DFT results

* Tl₂Ag₂GeTe₄ [Ibam]: DFT-HSE06 calculated direct band gap 0.63 eV
* BaCu₃Si₂ [C2/m]: DFT-r2SCAN shear modulus G 39 GPa, tensile modulus 98 GPa
* Hf₂Ti₂N₃ [C2/m]: r2SCAN+rVV10 elongation ratio of the Wulff shape 1.06, flatness of the equilibrium crystal habit 1.039, area fraction of the dominant facet family in the Wulff shape 65 %, average surface energy γ_avg of the Wulff particle 2.09 J m⁻², 5 nm particle formation energy -1.593 eV atom⁻¹, ECS sphericity 0.84
* Zr₄TaAl₃ [I4/mcm], (211) slab: DFT-r2SCAN electron work function 3.42 eV
* HfGeTe₃ [Pnma]: DFT-HSE06 cell volume per atom 33.8 Å^3/atom
* ferrous pseudobrookite (FeTi₂O₅): DFT-HSE06 cell volume per atom 11.5 Å^3/atom [expt.: volume 11.62 Å³/atom (diffraction)]
* Na₆Sr₁₈CdRu₅O₃₆ [P3̄]: DFT-r2SCAN E_f -2.37 eV atom⁻¹
* LiZr₃N₄ [I4/mmm]: DFT-r2SCAN E_f -1.76 eV atom⁻¹